Computed values

We ran r2SCAN on IrB [I4₁md, #109] and found that its magnetic moment per atom is 0.00 μ_B/atom.
When BaLaTiMoO₆ [C2/m, #12] is calculated with r2SCAN, the calculated bandgap is 0.49 eV.
We ran r²SCAN+D4 on SbB₃O₆ [C2, #5] and found that its Sb-s weight at the VB edge is 23 %.
When Ca2CrOsO6 [R-3] is calculated with r²SCAN+U, the heat of formation is -2.46 eV atom⁻¹.
When NiAc₂TcO₆ [P2₁/c, #14] is calculated with r²SCAN+U, the magnetic moment per atom is 0.00 μ_B/atom.
When Na3As-type Rb₃Sb is calculated with HSEsol, the volume is 47.3 A^3/atom.
When LiFeF3 [Cc] is calculated with r²SCAN+U, the max. atomic moment is 3.43 Bohr magnetons, the magnetization is 0.00 T and the lowest energy among non-FM spin configurations, referenced to FM is -16 meV per magnetic atom.
When CsPF₆ [Pa3̄, #205] is calculated with DD-r²SCANH with spin-orbit coupling, the smallest vertical gap relative to the band gap Eg, both from DD-r2SCANH is 0.08 eV.
When CuNb₃S₆ [P6₃22, #182] is calculated with r²SCAN+rVV10, the volume is 17.6 A^3/atom.
As measured, FeO (Fm-3m) has an ordered moment of 4.03 μB (for Fe, for the composition Fe₀.₉₉O, at 8 K, by neutron diffraction, on a powder). We ran r²SCAN+U on FeO [Ama2, #40] and found that its max. atomic moment is 3.45 Bohr magnetons, its magnetization is 0.00 T and its lowest energy among non-FM spin configurations, referenced to FM is -32 meV per magnetic atom.
We ran r2SCAN on MoNi₅Be₂ [I4/mmm, #139] and found that its calculated bandgap is 0.00 eV.
We ran r²SCAN linear response on RbV₂HS₂ [P4/mmm, #123] (transition: Néel) and found that its Weiss constant θ from linear-response Jij is -1362 K, its magnon bandwidth from linear-response theory is 424 meV and its magnon velocity from linear response is 117.2 km/s.
When YbHf2Ta3Ge3 [I4/mmm] is calculated with PBEsol, the Hubbard-I promotion energy of an f electron into empty conduction states is 5.4 eV.
When TiNbOs₂ [Fm3̄m, #225] is calculated with PBE, the rigidity modulus is 99.3 GPa and the Young's modulus E is 264 GPa.
We ran r2SCAN on KMnS₂ [I4̄m2, #119] and found that its heat of formation is -1.06 eV atom⁻¹.
When Mn₅Si₂P [I4/mcm, #140] is calculated with r2SCAN, the magnetic moment per atom is 0.00 μ_B/atom.
We ran r²SCAN+rVV10 on Cu2SeS3 [Pm] and found that its ρ is 4.94 g/cm^3, its energy relative to competing phases is 20 meV atom⁻¹, its cohesive energy Ec is 3.55 eV atom⁻¹ and its DOS at EF is 0.43 per eV per atom.
When MgMnAl₂O₆ [R3, #146] is calculated with r2SCAN, the volume is 9.0 A^3/atom.
When Li₂SiAs₂ [Ibam, #72] is calculated with r2SCAN, the ρ is 3.18 g/cm^3 and the cohesive energy Ec is 3.21 eV atom⁻¹.
We ran r²SCAN+U on BeMnF₄ [Cmcm, #63] and found that its calculated minimum direct band gap is 5.78 eV.
When Ba₂PrBiO₆ [P2₁/c, #14] is calculated with PBE (remark: 4f moments left out), the magnetic moment per atom is 0.00 μ_B/atom.
When BeAlPTe [Pmn2₁, #31] is calculated with r²SCAN+rVV10, the heat of formation is -0.57 eV atom⁻¹.
When Na₄Sr₂SnAs₄ [P6₃cm, #185] is calculated with r²SCAN+rVV10, the O₂ uptake by weight in the first reaction step is 1.3 %.
When MnFe(BO₃)(CO₃) [P2/c, #13] is calculated with r2SCAN, the calculated minimum direct band gap is 0.41 eV.